Computed values

TaNb2P3 in C2; BLYP; E − E(Cc ordering): -0.170 meV per atom
K2PbSnO3 in C2, ε_biax = +2% in the (001) plane; SevenNet-l3i5 (machine-learned potential); cell volume per atom: 23.1 Å³ per atom
SrB2SnO6 in R-3, in the CaB2SnO6 lattice; mBJ; calculated band gap E_g: 5.84 eV
ordered Sn0.25Si0.75O2 in Immm, ε_biax = -1.5% in the (010) plane; MACE-MPA-0 (machine-learned potential); E(ε) − E(0): 8.333 meV per atom; avg. in-plane stress (+ = tension): -9.974 GPa
HfSnO4 in P-4m2, in the HfTiO4 lattice; HSE06; calculated band gap E_g: 3.56 eV
ZnGa2As2 in Cmmm; r2SCAN; heat of formation: 0.15 eV per atom
Ag2HgSiTe4 in I-42m; r2SCAN; C33: 55.67 GPa; C44: 19.98 GPa; ν (Hill average): 0.353; aggregate compressional wave velocity V_P: 3.184 km/s; v_t (polycrystal): 1.516 km/s; Debye temperature from elastic constants: 160.5 K
Zr6CN5 in C2/m; PBE; distance from carbon to the closest atom in its first coordination shell: 2.285 Å; maximum first-shell bond length around carbon: 2.308 Å
IrRhPt6 in P-6m2; PBEsol; heat of formation: 0.10 eV per atom
ordered HfS1.5Se0.5 in P3m1; HSE06; calculated band gap E_g: 1.21 eV
CsBaI3 in Pm-3m; HSE06@PBE; calculated lowest direct bandgap: 4.565 eV
K3Ta2NbO9 in P4/mmm, [100], [001] shear strain component = +4.5%; SevenNet-l3i5 (machine-learned potential); minimum optical phonon frequency ω_min at the Γ point (imaginary modes negative): -171.9 cm-1
AgInCl4 in C2/m; PBE+D3(BJ); cell length a: 11.83 Å; lattice constant b: 3.819 Å; cell parameter along the c axis: 6.814 Å; volumetric mass density: 4.023 g/cc; avg. NN distance r_NN: 2.563 Å; β (conventional cell): 102.2 deg
galena (lead sulfide) in Fm-3m; GW (G0W0 from PBE); calculated band gap E_g: 0.78 eV; vs experimental value: band gap 0.41 eV (powder, diffuse reflectance)
AsTaF8 in Cmmm, external pressure of 2 GPa; PBE+D3(BJ) (remark: doubtful); hole conductivity effective mass (directional harmonic mean): 2.177 m₀
TiFeO3 in R3c, +2.25% biaxial strain in the (0001) plane; rSCAN; magnetization M: 0.80 μ_B/atom
GeZr2O6 in Immm; SevenNet-l3i5 (machine-learned potential); heat of formation: -2.49 eV per atom
CdNi2O4 in I4_1/amd; BLYP; electronic DOS in a window of about ±0.4 eV centered on the Fermi energy: 0.488 states/eV per atom; spin polarisation near the Fermi level: 81.65 %; largest atomic spin magnetic moment: 0.770 Bohr magnetons
Mn2SiO4 in Fd-3m; rigid-ion Morse (force field) (remark: not the ground state); bulk modulus B_0: 151 GPa; vs experimental value: Mn2SiO4 (Pnma): bulk modulus 128.8 GPa (ultrasonic resonance)
ordered CdS0.6Se0.4 in Cm, ε_biax = +1.5% in the (001) plane; PBE; maximum first-shell bond length around cadmium: 2.695 Å; strain perpendicular to the (001) plane: -1.822 %
ordered Si0.5Ge0.5 in Cm; Tersoff (force field); cell volume per atom: 21.3 Å³ per atom
Pb3Se2Te in C2/m, ε_biax = +1% in the (001) plane; PET-OMat-S (machine-learned potential); cell volume per atom: 32.1 Å³ per atom
SnGe2C in P-6m2; PW91; minimum optical phonon frequency ω_min at the Γ point (imaginary modes negative): 44.46 cm-1
PtHgPb in Imma; PET-OMat-S (machine-learned potential); minimum optical phonon frequency ω_min at the Γ point (imaginary modes negative): -45.44 cm-1